Computed values

crystal  symmetry  case  method  volume [Å3/atom]  measured
C38H22  P21/c  at 1 GPa  HSE06+D3(BJ)  10  C38H22 (P21/c) at ambient pressure: volume 10.64 Å³/atom (173 K, diffraction)
Pd5NiGe4  Pm  +1.5% uniaxial strain along [100]  MACE-MPA-0 (machine-learned potential)  16  -
GdCr2Ge2  I4/mmm  -  DFT (PBEsol)  17  -
La3AlO6  R-3  at 9 GPa  DFT (PBEsol)  13  -